Formula  Space group  System  Theory  Remark  Result  experimental value
Mg2PdZn  P4/mmm, No. 123  -  PBEsol  -  lattice parameter a 3.178 Å; c lattice constant 6.468 Å; volumetric mass density 5.601 g/cc; nearest-neighbor distance averaged over all atoms 2.744 Å; shortest interatomic distance 2.718 Å  -
Mg3ZnO4  Pm-3m, No. 221  -  PBE+D3(BJ)+U  -  calculated widest gap in the density of states around E_F 3.179 eV; calculated highest occupied to lowest unoccupied eigenvalue gap 3.179 eV  -
Mg2Zn5CdO8  Pm, No. 6  -  r2SCAN  -  reciprocal of the direction-averaged inverse hole effective mass 0.712 m_0; energy relative to the composition-weighted average of MgZn3O4 and MgCd3O4 in their Pm forms 14.25 meV per atom  -
SnGeSe2  Pmc21  sheet, 3 layers  LDA  -  calculated E_gap 0.42 eV  -
GaAlP2  R3m, No. 160  (11-20) surface plane, slab thickness = 7.8 Å  PET-OMat-S+D3(BJ) (machine-learned potential)  -  surface energy per unit area 1.09 J/m^2  -
ZrSnSe4  P2/m, No. 10  freestanding sheet, 1 ML  LDA  -  cleavage energy 0.22 J/m^2  -
InGaAlP3  P3m1, No. 156  In-site Mg (Mg_In), +1% biaxial strain in the (0001) plane (indexed on the ordered cell), 1 in 4  PBEsol  -  substitution energy 0.20 eV  -
ScInN2  R-3m, No. 166  neutral vacancy on the N sublattice (V_N), 28-atom cell, μ_i = μ_i(pure element)  SevenNet-0 (machine-learned potential)  -  defect formation enthalpy ΔH_f 2.66 eV  -
GaN  -  neutral vacancy on the Ga sublattice (V_Ga), cell size N_atoms = 36  PBEsol  -  calculated widest gap in the density of states around E_F 1.173 eV; calculated highest occupied to lowest unoccupied eigenvalue gap 0.131 eV  undoped GaN (P63mc): band gap = 3.4 eV (bulk)
1T-PtSe2  P-3m1  sheet, 3 layers  LDA  doubtful  DOS within ~0.2 eV of E_F 0.194 states/eV per atom  -
BiI3-type VBr3  -  freestanding sheet, 1 ML  optB88-vdW  -  total magnetic moment per atom 0.50 μB per atom  -
NiCo2S4  I41/amd  Ge substituting for Co, 1 in 8  PBE  doubtful: it includes the strain energy of another functional's geometry  substitution energy 0.82 eV  -
Cd2SSe  R3m, No. 160  (11-20) surface plane, slab thickness = 4.2 Å  PBEsol  -  nearest-neighbor distance averaged over all atoms 2.476 Å; separation of the film's two opposite outermost atomic planes 2.705 Å; shortest interatomic distance 2.441 Å  -
PbGe7  Pmm2, No. 25  neutral Li in an interstitial position (Li_i), 32-atom simulation cell, Pb-rich chemical potentials  LDA  doubtful: it includes the strain energy of another functional's geometry  defect formation enthalpy ΔH_f -0.22 eV  -
hexagonal delafossite ScCuO2  -  -  MACE-MPA-0 (machine-learned potential)  -  V/N 13.1 Å³/atom  volume = 12.79 Å³/atom (300 K, diffraction)
awaruite (Ni3Fe)  -  (111) surface plane, slab thickness = 6.0 Å  LDA  -  DOS within ~0.2 eV of E_F 1.053 states/eV per atom; spin polarization P close to the Fermi level -54.55 %; largest single-site spin moment (m_max) 2.817 Bohr magnetons  -
hcp Au  P6_3/mmc, No. 194  (0001) surface plane, slab thickness = 21.9 Å  revPBE+D3(BJ)  -  DOS within ~0.2 eV of E_F 0.311 states/eV per atom  -
KAlMo2O8  P-3m1, No. 164  (10-10) surface plane, slab thickness = 9.7 Å  r2SCAN  doubtful: it includes the strain energy of another functional's geometry  surface energy per unit area 2.14 J/m^2  -
wurtzite AlAs  P63mc  (10-10) surface, 10.4 Å film  PBEsol  -  CBM depth below vacuum 3.90 eV  AlAs (F-43m): electron affinity = 3.5 eV (300 K)
TiSnSSe3  Pm  -  PBE+D3(BJ)  -  DOS within ~0.2 eV of E_F 0.266 states/eV per atom; G_H 16.92 GPa; Hill-averaged Young's modulus 43.43 GPa; ν_VRH 0.283  -
B2NP  Cm, No. 8  neutral vacancy on the B sublattice (V_B) (site 2 of 6), 24-atom cell, μ_i = μ_i(pure element)  PBEsol  -  defect formation enthalpy ΔH_f 1.87 eV  -
ZrTi3Si8  Amm2, No. 38  neutral vacancy on the Ti sublattice (V_Ti) (site 2 of 2), 36-atom cell, μ_i = μ_i(pure element)  r2SCAN  -  defect formation enthalpy ΔH_f 2.93 eV  -
Ag  -  (001) surface plane, slab thickness = 14.2 Å  SCC-DFTB (tight binding)  -  DOS within ~0.2 eV of E_F 0.317 states/eV per atom  -
Al2TaNbO8  Cm, No. 8  -  LDA  -  V/N 11.5 Å³/atom  -
Ge3C  P-6m2, No. 187  (11-20) surface plane, slab thickness = 7.3 Å  PBE  -  nearest-neighbor distance averaged over all atoms 2.117 Å; separation of the film's two opposite outermost atomic planes 7.028 Å; shortest interatomic distance 1.352 Å  -
MnFePdSi  F-43m  -  MACE-MPA-0 (machine-learned potential)  -  lowest optical phonon frequency at Γ (imaginary shown as negative) 166.3 cm^-1  -
α-SnS  -  freestanding sheet, number of layers: 3  HSE06@PBE  -  CBM depth below vacuum 3.24 eV  SnS (Pnma): electron affinity = 3.65 eV (single crystal, 300 K, XPS and IPES)
TiTaAl4  Imma  neutral Ti vacancy, 24-atom cell  PBE  -  DOS within ~0.4 eV of E_F 0.419 states/eV per atom  -
Si4CGe3  Cm, No. 8  (010) surface plane, slab thickness = 3.7 Å  PBEsol  -  ionization potential (IP) 5.16 eV  -
AuAlGa  F-43m  (110) surface, 4.3 Å film  PBEsol  -  DOS within ~0.2 eV of E_F 0.464 states/eV per atom  -
scheelite-type ZrGeO4  -  Ge-site Ga (Ga_Ge), substituted fraction x = 1/4  LAK  -  calculated widest gap in the density of states around E_F 4.715 eV; calculated highest occupied to lowest unoccupied eigenvalue gap 0.000 eV  -
ScTi3N4  Pm-3m, No. 221  neutral vacancy on the N sublattice (V_N) (next to 2 Sc and 4 Ti), 32-atom cell, μ_i = μ_i(pure element)  PET-MAD-S 1.6 (machine-learned potential)  -  defect formation enthalpy ΔH_f 3.29 eV  -